Simulation summary

With DD-r2SCANH+SOC, we obtain for a W substitutional on Cr (W_{Cr}) (site 1 of 2) in Ag2Cr2O7 (space group P-1) (sublattice concentration 1/8) (remark: doubtful: the cells may differ in a second way, such as a distortion that only some of them made, so their differences needn't come from the stated change) a computed widest gap near the Fermi level of 2.536 eV and a computed gap between filled and empty levels of 2.536 eV.
With DFT (LDA), we obtain for a Mn substitutional on Ca (Mn_{Ca}) in cubic CaF2 (sublattice concentration 1/8) a computed widest gap near the Fermi level of 3.052 eV and a computed gap between filled and empty levels of 3.052 eV. When undoped CaF2 (Fm-3m) is measured, the band gap is 12.2 eV.
Calculations on ordered Sn0.4375Ge0.5625 (space group Cm) with hybrid DFT (HSE06) yield a computed widest gap near the Fermi level of 0.217 eV and a computed gap between filled and empty levels of 0.217 eV.
Calculations on a Hg substitutional on Ga (Hg_{Ga}) (site 2 of 2) in CaGa4O7 (space group C2/c) (sublattice concentration 1/8) with M06-2X (remark: doubtful) yield a computed widest gap near the Fermi level of 4.521 eV.
Calculations on a neutral Cs vacancy defect (Vac_{Cs}) in AgAsCs2 (space group Cmcm) (32-atom simulation cell) with HSEsol yield a computed widest gap near the Fermi level of 1.371 eV, a net spin moment of the cell of 1 μB and a largest spin moment on one atom of 0.110 μB.
With hybrid DFT (HSE06), we obtain for a Te substitutional on Sn (Te_{Sn}) in rutile O2Sn (space group P42/mnm) (sublattice concentration 1/8) a computed widest gap near the Fermi level of 1.753 eV and a computed gap between filled and empty levels of 1.753 eV. In experiments on undoped O2Sn (P42/mnm), the band gap is 3.6 eV (300 K, optical).
Calculations on As substituting for O (4-fold site) in KSbP2O8 (space group R-3) (1 in 32) with DD-RSH-CAM (remark: doubtful: the run may have ended in a false, metastable or unconverged electronic or spin state) yield a computed widest gap near the Fermi level of 2.231 eV and a computed gap between filled and empty levels of 0.000 eV.
With hybrid DFT (HSE06), we obtain for Cd5Se4Te (space group I-4) a computed widest gap near the Fermi level of 1.449 eV and a computed gap between filled and empty levels of 1.449 eV. Experimentally, CdSe0.8Te0.2 (alloy, P63mc) has a band gap of 1.56 eV (film, optical absorption).